Calculated properties

Within HSE06 hybrid DFT, ScIn₂N₃ in No. 156 (+2% (0001) biaxial strain) is found to have a calculated smallest direct gap of 1.560 eV.
Ba₂BiNbO₆ in No. 12 was studied in r2SCAN+D3(BJ), where its low-frequency dielectric constant equals 204.9.
Within MS-B86bl, SrCo₂Al₃ in No. 191 is found to have a volume per atom of 17.1 Å³ per atom.
Within revPBE0, Sr2GeO4 in P21/m is found to have a volume per atom of 16.3 Å³ per atom.
Sc3GaO in Pm-3m was studied in r2SCAN meta-GGA, where its volume per atom equals 16.3 Å³ per atom.
Within HSE06 hybrid DFT, ordered K₀.₅Na₀.₅CuSe in No. 164 (-3% (0001) biaxial strain) is found to have a min. optical phonon freq. at Γ (imag. as negative) of 49.86 cm-1.
Within DFT (PBEsol), ordered Mg₀.₂₅Cd₀.₇₅B₂ in No. 191 is found to have a K0 of 158 GPa.
Within r2SCAN meta-GGA, LaSc₂NSe₂ in No. 164 is found to have a calculated energy band gap of 0.00 eV.
Within PET-OMat-S (machine-learned potential), half-Heusler VRuSb in No. 216 is found to have a longitudinal sound speed in the polycrystalline material of 5.003 km s⁻¹, a transverse wave speed cT in a polycrystalline solid of 2.149 km s⁻¹ and a Debye temperature from elastic constants of 273.9 K.
Measurements on unstrained CdTe (F-43m) find a volume of 34.01 Å³/atom (diffraction). zinc-blende cadmium(II) telluride (-1.6% uniaxial deformation along [110]) was studied in HSE06 hybrid DFT, where its volume per atom equals 35.1 Å³ per atom.
TiSnPtS6 in R3 (+2.4% biaxial strain in the (0001) plane) was studied in vdW-DF-C09 (remark: doubtful: the cells may differ in a second way, such as a distortion that only some of them made, so their differences needn't come from the stated change), where its energy relative to the unstrained structure equals 9.517 meV/atom.
BeMg₄S₃Te₂ in No. 160 was studied in DFT (PBEsol), where its hole effective mass (harmonic mean over directions) equals 0.464 mₑ, its Voigt–Reuss–Hill shear modulus equals 8.22 GPa, its polycrystalline Young's modulus (Hill) equals 23.34 GPa, its C11 equals 57.79 GPa and its C12 equals 48.26 GPa.
Within HSE06+D3(BJ), HfZrSe3Te in P3m1 (-2.25% uniaxial strain along [1-100]) is found to have a calculated energy band gap of 0.00 eV.
D019 Fe₃Sn in No. 194 (-0.5% uniaxial deformation along [11̄00]) was studied in PET-OMat-S (machine-learned potential) (remark: without LO-TO splitting), where its highest Γ-point phonon frequency equals 271 cm-1.
Within AM05, KTl₂InF₄ in No. 6 (remark: doubtful: the cell and its end members may not have kept one structure) is found to have a ΔH_mix relative to KTl₃F₄ (Pm) and KIn₃F₄ (Pm) of -5.044 meV/atom.
Cu2HgSiSeTe3 in Cm (-3.6% uniaxial strain along [100], other dimensions held) was studied in PET-OMAD-S (machine-learned potential), where its min. optical phonon freq. at Γ (imag. as negative) equals 28.53 cm-1.
Ta₂VC₂Si in No. 107 was studied in r2SCAN meta-GGA, where its mean density of states in a window of roughly ±0.2 eV centred on EF equals 0.337 states/eV per atom.
Within rVV10, ZrPb₂S₅Se in No. 156 (remark: doubtful: the gap is so narrow that the bands may be crossed or inverted) is found to have a calculated smallest direct gap of 0.314 eV.
ZrSn2S2Se4 in P3m1 was studied in HSE06+D3(BJ), where its effective mass of electrons equals 0.50 mₑ.
Within PBEsol+DMFT, CoNiP in No. 129 is found to have a largest local d moment surviving at long times in the paramagnet of 0.043 μ_B, a maximum instantaneous local moment of a d shell of 1.355 μ_B and a quasi-particle mass in units of the bare band mass of 1.327.
Within r2SCAN meta-GGA, ScPdCoGa in No. 216 (remark: not the ground state; without LO-TO splitting) is found to have a highest Γ-point phonon frequency of 264 cm-1.
Within r2SCAN meta-GGA, NbRhSb in F-43m is found to have a cell parameter a of 6.183 angstrom, a ρ_calc of 8.924 g/cm3 and an avg. NN distance rNN of 2.677 angstrom.
Within r2SCAN+D3(BJ), Zr₂PSe₂ in No. 12 is found to have a volume per atom of 22.2 Å³ per atom.
In4Ga2As3Sb3 in P3m1 (+0.5% uniaxial strain along [1-100]) was studied in r2SCAN meta-GGA, where its cell parameter a equals 4.398 angstrom, its unit cell dimension c equals 21.55 angstrom, its ρ_calc equals 5.487 g/cm3, its avg. NN distance rNN equals 2.642 angstrom, its d_min(As–first shell) equals 2.470 angstrom and its first-shell As bond distance (max.) equals 2.679 angstrom.
Within r2SCAN meta-GGA, KNaTiF₆ in No. 149 (+3% equibiaxial strain in (101̄0), other strain components zero) is found to have a min. optical phonon freq. at Γ (imag. as negative) of 67.20 cm-1, a one-third of the trace of the high-frequency dielectric tensor of 1.913 and a n∞ (orientational average) of 1.383.
MoVC in No. 65 was studied in r2SCAN meta-GGA, where its formation energy equals -0.30 eV per atom.
NbZn6Sn in P4/mmm was studied in rMS-RPBEl, where its mean density of states in a window of roughly ±0.2 eV centred on EF equals 0.389 states/eV per atom.
NbRh₂Cu in No. 123 (lattice parameters set to ZrRh₂Cu values) was studied in r2SCAN meta-GGA, where its in-plane ρ0 × λ (⊥ c) equals 21.61 10⁻¹⁶ Ω m² and its ρ0λ along c equals 24.59 10⁻¹⁶ Ω m².
Within MACE-MPA-0 (machine-learned potential), Li₃Sc₃Ag₃AlGa₂ in No. 44 is found to have a K0 of 71 GPa.
ReMoS₃Te in No. 156 (at a pressure of 6 GPa) was studied in r2SCAN+D3(BJ)-ATM, where its volume per atom equals 17.7 Å³ per atom.
Within DFT (PBEsol), K₂NaIrH₆ in No. 225 (-0.8% (110) biaxial strain) is found to have a volume per atom of 12.6 Å³ per atom.
Experimentally, MgTe (P63mc) has a volume of 33.00 Å³/atom (diffraction). Within r2SCAN meta-GGA, B1 magnesium telluride is found to have a volume per atom of 26.3 Å³ per atom.